DFT results

compound; space group; case; functional; remark; result; experimental value
Pt2SSe; P-4m2; -3% uniaxial strain along [110], other dimensions held; PET-OMAD-S (machine-learned potential); -; "energy relative to the unstrained cell 6.426 meV/atom; uniaxial stress, positive in tension -3.562 GPa"; -
Cs2CoS2F; #164; -; PET-OMAD-S (machine-learned potential); -; "shear modulus (Hill average) 29.40 GPa; Young's modulus (Hill average) 75.11 GPa; elastic constant C11 102.4 GPa; elastic constant C12 35.96 GPa; elastic constant C13 31.64 GPa; elastic constant C33 103.0 GPa"; -
Pd; -; +3.6% strain along the [110] axis, no transverse cell relaxation; DFT-PBEsol; -; phonon-limited resistivity at 300 K 9.0 μΩ cm; unstrained Pd (fcc, Fm-3m): resistivity 10.8 μΩ cm (273 K)
KAg2BiCl6; R-3; -; DFT-PBEsol; -; "elastic constant C44 4.79 GPa; highest zone-centre vibration of the computed cell 243.2 cm⁻¹; Poisson's ratio (Hill average) 0.335; longitudinal speed of sound in a polycrystal 2.437 km/s; transverse speed of sound in a polycrystal 1.213 km/s; elastic Debye temperature 130.3 K"; -
Ag2ZnGa intermetallic; #65; -; DFT-HSE06; doubtful: it relaxed to a cell whose proportions differ from the given one's by over 8%; theoretical band gap 0.00 eV; -
SnSi4O9; #5; -; MACE-MPA-0 (machine-learned potential); without LO-TO splitting; highest zone-center phonon frequency 1043 cm-1; -
Cs2KRhF6; Fm-3m; -; PET-MAD-S 1.6+D3(BJ) (machine-learned potential); -; volume 18.3 Å³/atom; -
ScHf2Rh3 intermetallic; #123; -; PET-OMAD-S (machine-learned potential); doubtful: it relaxed to a cell whose proportions differ from the given one's by over 8%; formation energy -0.91 eV/atom; -
3R-MoSe2; #160; uniaxial strain ∥ [11-20]: -2%; DFT (LDA); -; volume 19.4 Å³/atom; -
manganese zinc carbide (Mn3ZnC); #221; +2.4% biaxial strain in (110), no Poisson relaxation; MACE-MPA-0 (machine-learned potential); without LO-TO splitting; highest zone-center phonon frequency 564 cm-1; -
stannite Cu2HgSiTe4; I-42m; -; MN15-L; -; theoretical band gap 0.46 eV; -
indium gallium aluminum phosphide (In2GaAlP4); #121; -; DFT-r2SCAN; -; "density 4.075 g/cm³; mean distance to the nearest neighbour 2.426 Å; lattice constant a 5.669 Å; lattice constant c 11.42 Å; mean distance from the P site to its 4 nearest neighbours 2.463 Å"; -
Hg4STe3; #156; -; DFT-PBEsol; -; lowest optical phonon at the zone centre (negative if imaginary) 16.41 cm⁻¹; -
strontium platinum oxide (SrPtO3); #63; -; WC; doubtful: it includes the strain energy of another functional's geometry; formation energy -1.60 eV/atom; -
barium lanthanum gallium oxide (BaLaGa2O6); #225; -; LDA (VWN); -; density of states within about 0.2 eV of the Fermi level 0.923 states/eV per atom; -
Sr4Ga6O12Te; #217; -; LC-ωPBE; -; "theoretical smallest direct gap 8.233 eV; shear modulus (Hill average) 24.66 GPa; Young's modulus (Hill average) 67.40 GPa; elastic constant C11 106.4 GPa; elastic constant C12 73.33 GPa; elastic constant C44 32.25 GPa"; -
Zr4Pd4LiAg3 intermetallic; #44; -; PET-OMat-S (machine-learned potential); -; formation energy -0.44 eV/atom; -
Ca2Pd2Zn intermetallic; #12; -; optPBE-vdW; -; volume 21.8 Å³/atom; -
MgCd2STe2; #8; -; SCAN+rVV10; doubtful; hole mass (harmonic mean over directions) 0.317 m_e; -
TiP2O6F2; P-3m1; +0.75% biaxial strain in the (0001) plane; rVV10; -; volume 13.0 Å³/atom; -
alpha-As2Te3; #12; biaxial ε∥ = -1%, (001) plane; HSE06+D3; -; volume 28.1 Å³/atom; unstrained As2Te3 (C2/m): volume 28.25 Å³/atom (diffraction)
LaCdGa2Al intermetallic; #119; -; DFT-PBEsol; -; bulk modulus 76 GPa; -
CoSi2N2S2; #12; at p = 2 GPa; PBEsol+SOC; -; "largest spin moment on one atom 0.955 μB; largest orbital moment on one atom, in size 0.146 μB"; -
Ta3VNb2Ru2 intermetallic; #69; -; DFT-PBEsol; -; formation energy -0.23 eV/atom; -
EuSi2; I4/mmm; -; DFT-r2SCAN; -; formation energy -0.08 eV/atom; -
niobium nickel silicide (NbNiSi2); #129; -; DFT-HSE06; -; formation energy -0.65 eV/atom; -
CeAg2Cd; Fm-3m; on the lattice of CeAg2In; DFT-PBEsol; -; lowest optical phonon at the zone centre (negative if imaginary) 74.99 cm⁻¹; -
aluminum niobium oxide (AlNbO4); #216; -; DFT-PBEsol; -; volume 23.6 Å³/atom; -
VCr3B2; Fmm2; -; HISS; -; theoretical band gap 0.00 eV; -
Au3CuAg2 intermetallic; #12; -; DFT-PBEsol; without LO-TO splitting; highest zone-center phonon frequency 179 cm-1; -
zinc mercury sulfide (ZnHg3S4); #215; -; ωB97X; -; theoretical band gap 5.25 eV; -
In2H2IBr3; P3m1; on the lattice of Sc2H2IBr3; SG4; -; density of states within about 0.2 eV of the Fermi level 0.181 states/eV per atom; -